Calculated properties

According to MACE-MPA-0+D3(BJ) (machine-learned potential), Zn₂SSe (I-42m) has an energy relative to the P-4m2 order with 33% unlike pairs of -1.125 meV/atom.

At the PET-OMat-S (machine-learned potential) level, Mn₂SnSi (P-6m2) shows a volume of 16.0 Å³ per atom.

Experimentally, SnTe (Fm-3m) has a density of 6.48 g/cm³ and a = 6.298 Å (cubic). According to PBEsol, rock-salt SnTe has a density of 6.611 g/cm³, a mean distance to the nearest neighbour of 3.139 Å, a lattice constant a of 6.278 Å and a mean distance from the Sn site to its 6 nearest neighbours of 3.139 Å.

At the MACE-MPA-0 (machine-learned potential) level, HfTiO4 (Pmmn) shows a volume of 10.8 Å³ per atom.

At the r2SCAN level, Sn₂TiTaO₆ (Pmm2) ((001) biaxial strain, ε = +1%) shows a longest distance from Ta to its first shell of neighbours of 2.171 Å and a strain normal to the (001) plane of -1.716 %.

At the PBE level, MgGd (Pm-3m) (cell parameters taken from MgSc) shows a density of states within about 0.2 eV of the Fermi level of 0.960 states/eV per atom, a mean Fermi velocity of 3.252 10⁵ m/s, a spin polarisation near the Fermi level of -17.21 % and a largest spin moment on one atom of 7.153 μB.

When unstrained CdSe (P63mc) is measured, the volume is 28.05 Å³/atom (diffraction). According to PET-OMat-S (machine-learned potential), zinc-blende CdSe (F-43m) (+0.75% biaxial strain in the (111) plane) has a volume of 30.2 Å³ per atom.

At the PBE level, GeO₂ (Cc) ((001) biaxial strain, ε = -0.75%) shows a longest distance from Ge to its first shell of neighbours of 1.774 Å and a strain normal to the (001) plane of 0.360 %.

According to PBEsol, Ta₃NbIr₈ (P3m1) has a density of 19.19 g/cm³, a mean distance to the nearest neighbour of 2.618 Å, a lattice constant a of 5.126 Å, a lattice constant c of 8.265 Å and a mean distance from the Ir site to its 6 nearest neighbours of 2.563 Å.

At the WC level, wurtzite GaSb (P63mc) shows a volume of 29.0 Å³ per atom.

Measurements on TiCu (P4/nmm) find a formation enthalpy of -22.25 kJ/mol (calorimetry). According to r2SCAN, CsCl-type TiCu (CsCl-type input structure) (remark: doubtful: it includes the strain energy of another functional's geometry) has an energy of formation of -0.08 eV per atom.

According to PBE+U, Mn₃O₂F₄ (P4₂/mnm) has a net moment of 1.44 μB per atom.

At the SevenNet-l3i5 (machine-learned potential) level, MnFe₇N₂ (P4/mmm) (remark: without LO-TO splitting) shows a top optical phonon of 639 cm⁻¹.

According to PBE, Pb2CdS3 (P-3m1) (remark: doubtful) has a mean electron mass of 0.26 electron masses.

According to PBEsol, Pd₃Cu (Cmmm) has a density of 11.48 g/cm³, a mean distance to the nearest neighbour of 2.673 Å, a lattice constant a of 5.347 Å, a lattice constant b of 7.640 Å, a lattice constant c of 2.710 Å and a mean distance from the Pd site to its 12 nearest neighbours of 2.695 Å.

According to HSE06@PBE, NaAg₂SbTe₄ (I-42m) has a theoretical band gap of 0.85 eV.